Within r2SCAN, Ni$_{2}$Ca$_{3}$N$_{3}$ (space group I4/mmm) is found to have a magnetic moment per atom of 0.0 Bohr magnetons per atom.
Within PBEsol, YBCO (Ba2YCu3O7) is found to have a formation energy from the elements of -1.9 eV/atom. When it is measured, the formation enthalpy is -2660 kJ/mol (solution calorimetry).
Within r2SCAN+rVV10, HgTl$_{2}$SiTe$_{4}$ (space group I$\bar{4}$2m) is found to have a crystallographic density D$_{x}$ of 7.58 g/cc, a signed distance to the hull of all other phases (positive above) of -19 meV/atom and a cohesive energy (E$_{coh}$) of 2.79 eV/atom. In experiments on it, the density is 7.687 g/cm³ (tetragonal, X-ray density).
Within r2SCAN, tripotassium vanadate (K$_{3}$VO$_{4}$) (space group Pmn2$_{1}$) is found to have a magnetic moment per atom of 0.0 Bohr magnetons per atom.
Within r2SCAN, Be$_{2}$ScH (space group P$\bar{6}$m2) is found to have an electrical resistivity due to phonon scattering at 300 K in the direction of highest conductivity, calculated with r²SCAN of 10.29 μΩ-cm, a resistivity anisotropy ρ$_{max}$/ρ$_{min}$ (r2SCAN) of 2.11, a phonon-limited resistivity at 77 K from the Ziman formula (r2SCAN) of 0.93 μΩ-cm, a phonon-limited (1/ρ)(dρ/dT) at T = 300 K of 0.531 % per K, a Drude momentum relaxation time at T = 300 K calculated with r²SCAN of 8.1 fs and a r2SCAN plasma frequency of 6.17 eV.
TlK$_{2}$Sb$_{2}$ (space group Pnma) was studied in r2SCAN, where its crystallographic density D$_{x}$ equals 4.46 g/cc, its signed distance to the hull of all other phases (positive above) equals 32 meV/atom and its cohesive energy (E$_{coh}$) equals 2.21 eV/atom.
SrSbSeIF (space group P4/nmm) was studied in r2SCAN+rVV10, where its crystallographic density D$_{x}$ equals 5.07 g/cc, its signed distance to the hull of all other phases (positive above) equals 140 meV/atom, its cohesive energy (E$_{coh}$) equals 3.80 eV/atom and its DOS at E$_{F}$ equals 0.19 per eV per atom.
SnMgLa$_{2}$O$_{6}$ (space group R$\bar{3}$) was studied in r2SCAN, where its magnetic moment per atom equals 0.0 Bohr magnetons per atom.
Sc$_{2}$NS (space group P6$_{3}$/mmc) was studied in r2SCAN, where its r2SCAN resistivity of a square wire of width 8 nm at 300 K equals 28.2 μΩ-cm.
In$_{2}$KC$_{4}$ (space group P6/mmm) was studied in r2SCAN+rVV10, where its computed E$_{gap}$ equals 0.0 eV.
ZrHfLiCsS$_{5}$ (space group Cm) was studied in r2SCAN+rVV10, where its formation energy from the elements equals -1.8 eV/atom.
Within r2SCAN+rVV10, Li8Zn5Si3 (space group R3m) is found to have a computed E$_{gap}$ of 0.0 eV.